Simulation summary

[PBE] elemental lead in Fm-3m, cubic: density of states within about 0.2 eV of the Fermi level = 0.497 states/eV per atom, mean Fermi velocity = 14.13 10⁵ m/s
[LDA] NbMo2 in P-3m1, trigonal: density of states within about 0.2 eV of the Fermi level = 0.534 states/eV per atom, mean Fermi velocity = 7.744 10⁵ m/s
[LDA+SOC] NbW2 in P-3m1, trigonal: density of states within about 0.2 eV of the Fermi level = 0.456 states/eV per atom, mean Fermi velocity = 7.658 10⁵ m/s
[LDA] Heusler TiPd2Sn in Fm-3m, cubic: density of states within about 0.2 eV of the Fermi level = 0.617 states/eV per atom, mean Fermi velocity = 3.399 10⁵ m/s
[LDA] Ag2CuAl in P3m1, trigonal: density of states within about 0.2 eV of the Fermi level = 0.284 states/eV per atom, mean Fermi velocity = 8.629 10⁵ m/s
[PBEsol] elemental tantalum in Im-3m, cubic: density of states within about 0.2 eV of the Fermi level = 1.301 states/eV per atom, mean Fermi velocity = 6.159 10⁵ m/s, shear modulus (Hill average) = 71.38 GPa, Young's modulus (Hill average) = 192.3 GPa, elastic constant C11 = 291.0 GPa, elastic constant C12 = 169.3 GPa [expt.: shear modulus 68.6 GPa (bcc), Young's modulus 186 GPa (bulk), C11 267 GPa (bcc), C12 157 GPa (bcc)]
[PBEsol] TiMoN2 in P-6m2, hexagonal: density of states within about 0.2 eV of the Fermi level = 0.342 states/eV per atom, mean Fermi velocity = 2.085 10⁵ m/s, shear modulus (Hill average) = 228.3 GPa, Young's modulus (Hill average) = 557.3 GPa, elastic constant C11 = 616.3 GPa, elastic constant C12 = 205.5 GPa
[LDA] VNb2N3 in P-6m2, hexagonal, on the lattice of TaNb2N3 (remark: doubtful): density of states within about 0.2 eV of the Fermi level = 0.143 states/eV per atom
[PBEsol] V3N in P6322: density of states within about 0.2 eV of the Fermi level = 1.120 states/eV per atom
[r2SCAN] TiWAlC in P63mc, hexagonal: density of states within about 0.2 eV of the Fermi level = 0.418 states/eV per atom
[LDA] Rb in Im-3m, -0.8% biaxial strain in the (001) plane: density of states within about 0.2 eV of the Fermi level = 0.892 states/eV per atom, mean Fermi velocity = 7.046 10⁵ m/s
[rev-vdW-DF2] V3Sb in Pm-3n, cubic, on the lattice of Nb3Sb (remark: doubtful): density of states within about 0.2 eV of the Fermi level = 0.829 states/eV per atom
[vdW-DF2] NbRuRhCu in P4mm, tetragonal, on the lattice of NbRuRhAl: density of states within about 0.2 eV of the Fermi level = 0.640 states/eV per atom, mean Fermi velocity = 3.590 10⁵ m/s
[PBEsol] LaRh2B2C in I4/mmm, tetragonal, on the lattice of LaNi2B2C: density of states within about 0.2 eV of the Fermi level = 0.338 states/eV per atom
[PBEsol] calcium digermanide in I4/mmm, tetragonal: density of states within about 0.2 eV of the Fermi level = 0.487 states/eV per atom, mean Fermi velocity = 6.005 10⁵ m/s
[PBEsol] rock salt tantalum(IV) carbide in Fm-3m, cubic, +2.4% uniaxial strain along [001]: density of states within about 0.2 eV of the Fermi level = 0.319 states/eV per atom, mean Fermi velocity = 9.479 10⁵ m/s, Drude plasma energy (mean over directions) = 8.178 eV, Drude plasma energy (in the basal plane) = 8.239 eV, Drude plasma energy (along c) = 8.056 eV, resistivity times mean free path, ρλ (mean over directions) = 7.075 10⁻¹⁶ Ω m² [expt.: unstrained TaC (Fm-3m): plasma energy 7.9 eV (fit to optical phase data)]
[revPBE] HfNbN2 in P-6m2: density of states within about 0.2 eV of the Fermi level = 0.354 states/eV per atom, mean Fermi velocity = 4.482 10⁵ m/s
[LDA] γ-titanium monoaluminide: density of states within about 0.2 eV of the Fermi level = 0.902 states/eV per atom, mean Fermi velocity = 3.695 10⁵ m/s
[r2SCAN] B2 LaIn: density of states within about 0.2 eV of the Fermi level = 0.449 states/eV per atom, mean Fermi velocity = 4.026 10⁵ m/s
[PBEsol+SOC] NbIr in Pmma: density of states within about 0.2 eV of the Fermi level = 0.953 states/eV per atom, mean Fermi velocity = 4.045 10⁵ m/s
[PBEsol] hcp hafnium metal: density of states within about 0.2 eV of the Fermi level = 0.793 states/eV per atom, mean Fermi velocity = 3.903 10⁵ m/s, shear modulus (Hill average) = 56.53 GPa, Young's modulus (Hill average) = 145.7 GPa, elastic constant C11 = 191.2 GPa, elastic constant C12 = 75.11 GPa [expt.: shear modulus 55.8 GPa (polycrystal, 293 K), Young's modulus 138 GPa (hexagonal, 298 K), C11 181 GPa (hexagonal, single crystal, 298 K), C12 77.2 GPa (α, hcp, single crystal, 298 K, adiabatic)]
[PBEsol] titanium(III) nitride, +2.4% uniaxial strain along [001]: density of states within about 0.2 eV of the Fermi level = 0.411 states/eV per atom, mean Fermi velocity = 7.180 10⁵ m/s, Drude plasma energy (mean over directions) = 7.824 eV, Drude plasma energy (in the basal plane) = 7.902 eV, Drude plasma energy (along c) = 7.665 eV, resistivity times mean free path, ρλ (mean over directions) = 5.967 10⁻¹⁶ Ω m² [expt.: unstrained TiN (Fm-3m): plasma energy 7 eV]
[r2SCAN] HfF2 in I4/mmm, tetragonal: density of states within about 0.2 eV of the Fermi level = 0.518 states/eV per atom, mean Fermi velocity = 3.757 10⁵ m/s, Drude plasma energy (mean over directions) = 4.370 eV, Drude plasma energy (in the basal plane) = 2.854 eV, Drude plasma energy (along c) = 6.402 eV, resistivity times mean free path, ρλ (mean over directions) = 11.10 10⁻¹⁶ Ω m²
[PBEsol] RuIr in P-6m2, on the lattice of LiIr: density of states within about 0.2 eV of the Fermi level = 0.876 states/eV per atom